MACE-MPA-0 (machine-learned potential) run on orthorhombic LuFeGe₂ (space group Cmcm, #63), -4.5% biaxial strain parallel to (001) finished: cell volume per atom = 17.4 A^3/atom
DFT (LDA) run on orthorhombic Cd₃ZnSTeSe₂ (space group Amm2, #38) finished: cell volume per atom = 26.0 A^3/atom
rigid-ion Morse (force field) run on alpha-SrSiO3 (space group C2/c), -0.5% biaxial strain in the (010) plane finished: cell volume per atom = 15.3 A^3/atom [lab value: unstrained SrSiO3 (C2/c): volume = 14.87 Å³/atom (293 K, diffraction)]
DFT (r2SCAN) run on tetragonal Ta₈Hg (space group I4/mmm, #139) finished: cell volume per atom = 18.3 A^3/atom
rev-vdW-DF2 run on NiO (space group Fm-3m) finished: cell volume per atom = 9.0 A^3/atom [lab value: volume = 9.11 Å³/atom (diffraction)]
DFT (r2SCAN) run on trigonal Cd₂MgSSe₂ (space group P3̄m1, #164) finished: cell volume per atom = 21.3 A^3/atom
r²SCAN+D3(BJ) run on 1T-TaS2 (space group P-3m1), -0.75% uniaxial strain along [11-20] finished: cell volume per atom = 19.3 A^3/atom [lab value: unstrained TaS2 (Fmm2): volume = 35.06 Å³/atom (diffraction)]
PET-OMat-S (machine-learned potential) run on rhombohedral Na₂ZrSeO₆ (space group R3̄, #148), +1% biaxial strain parallel to (0001) finished: cell volume per atom = 11.6 A^3/atom
PET-OMat-S (machine-learned potential) run on LaPt4In (space group Cmmm) finished: cell volume per atom = 20.0 A^3/atom
EAM (force field) run on θ-Al2Cu (space group I4/mcm) finished: cell volume per atom = 14.7 A^3/atom [lab value: volume = 14.96 Å³/atom (diffraction)]
DFT (r2SCAN) run on rhombohedral ScAgSe₂ (space group R3̄m, #166) finished: cell volume per atom = 22.0 A^3/atom
OFR2 run on rhombohedral NiB₄ (space group R3̄m, #166), +1.6% biaxial strain parallel to (0001) finished: cell volume per atom = 7.5 A^3/atom